formula	symmetry	case	functional	remark	result	experiment
ScW₄Zr	F4̄3m	-0.75% equibiaxial strain in (111)	PBEsol	-	volume 18 Å³/atom	-
Na3YO3	Pm-3m	-	r2SCAN	-	theoretical smallest direct gap 2.161 eV	-
AgAuLaPd	R3m	-	PBEsol	-	elastic Debye temperature 182.6 K	-
GaInNa₂Se₄	I4̄2m	-	LDA	-	volume 27 Å³/atom	-
AlAsBN	R3m	-2% equibiaxial strain in (112̄0)	r2SCAN	-	volume 12 Å³/atom	-
Si-III	-	at p = 2 GPa	LDA	-	volume 17 Å³/atom	Si (Ia-3) at ambient pressure: volume = 18.26 Å³/atom (diffraction)
HgZnS2	P3m1	-	LDA	-	bulk modulus 73 GPa	-
PtRh2Zn	Cmmm	-	r2SCAN	-	lowest optical phonon at the zone centre (negative if imaginary) 70.80 cm⁻¹	-
Lu2ZnTiO6	R-3	-	PBEsol	-	bulk modulus 133 GPa	-
SnGeSb2Te5	R3m	-	r²SCAN+rVV10	-	shear modulus (Hill average) 15.83 GPa; Young's modulus (Hill average) 40.77 GPa; elastic constant C11 66.42 GPa; elastic constant C12 28.04 GPa; elastic constant C13 18.78 GPa; elastic constant C33 38.43 GPa	-
AuV₂	C2/m	uniaxial [001] strain of -2.4%	PET-OMat-S (machine-learned potential)	without LO-TO splitting	highest zone-center phonon 283 cm-1	-
HfNiP	P-6m2	-	r2SCAN	without LO-TO splitting	highest zone-center phonon 445 cm-1	-
AgCd2GaS4	I-42m	-	r²SCAN+D3(BJ)-ATM	-	mean electronic relative permittivity 5.807; long-wavelength refractive index (mean over directions) 2.410	-
Cd₂InKSeTe₃	Cm	-	r²SCAN+D3(BJ)-ATM	-	formation energy -0.7 eV/atom	-
CO₃Sr	R3m	uniaxial [0001] strain of +1.5%	BEEF-vdW	-	theoretical band gap 4.5 eV	-
Mg4ZnO5	C2/m	-	HSE06	-	theoretical smallest direct gap 5.769 eV	-
MoN₆Ti₅	P6̄2m	in the W₅MoN₆ lattice	PBEsol+DMFT	-	largest lasting moment of a d shell in the paramagnet 0.267 μB; largest instantaneous moment of a d shell 1.670 μB; mass enhancement of the quasiparticles 1.273	-
Ag₅Sn	C2	-	PET-MAD-S 1.6 (machine-learned potential)	-	lowest optical phonon at the zone centre (negative if imaginary) 62.64 cm⁻¹	-
CsNaSe	P-6m2	-	PBEsol	-	static dielectric constant 11	-
AsCsZn	P6₃/mmc	-	PET-OMAD-S (machine-learned potential)	without LO-TO splitting	highest zone-center phonon 235 cm-1	-
ScAlO3	R-3	-	PBEsol	-	volume 10 Å³/atom	ScAlO3 (Pnma): volume = 9.30 Å³/atom (293 K, diffraction)
SnZnSeTe	Pmn21	-	r²SCAN+rVV10	-	bulk modulus 18 GPa	-
B₂FeO₆Y	R3̄	-	r2SCAN	not the ground state	lowest optical phonon at the zone centre (negative if imaginary) 139.0 cm⁻¹	-
Cl₅Fr₂Na₃	C2/m	-	PET-MAD-S 1.6 (machine-learned potential)	-	shear modulus (Hill average) 8.20 GPa; Young's modulus (Hill average) 21.48 GPa; highest zone-centre vibration of the computed cell 175.8 cm⁻¹; Poisson's ratio (Hill average) 0.310; longitudinal speed of sound in a polycrystal 2.844 km/s; transverse speed of sound in a polycrystal 1.493 km/s	-
Ag₂S₃SeSiZn	Cm	-	LAK	doubtful: it includes the strain energy of another functional's geometry	formation energy -0.6 eV/atom	-
Pb₃SeSn₂Te₄	I4mm	[100] axis strained by +2.4%, remaining dimensions unchanged	PET-OMAD-S (machine-learned potential)	without LO-TO splitting	highest zone-center phonon 116 cm-1	-
Ti3Sn	Pmmn	on the lattice of Ti3Al	mBEEF	-	density of states within about 0.2 eV of the Fermi level 0.978 states/eV per atom	-
Ge₂STe	Pmn2₁	-	HSE06	-	theoretical band gap 0.8 eV	-
AsGeOs₂Y	I4mm	-	HSE06	-	theoretical band gap 0.0 eV	-
BBaBiO₄	C2/m	-	r²SCAN+D3(BJ)-ATM	without LO-TO splitting	highest zone-center phonon 1293 cm-1	-
CF₂GeLa₂N₄	C2/m	-	DD-RSH-CAM+SOC	-	theoretical band gap 4.3 eV	-
IrNiSi₂	Pmm2	-	BLYP	-	volume 14 Å³/atom	-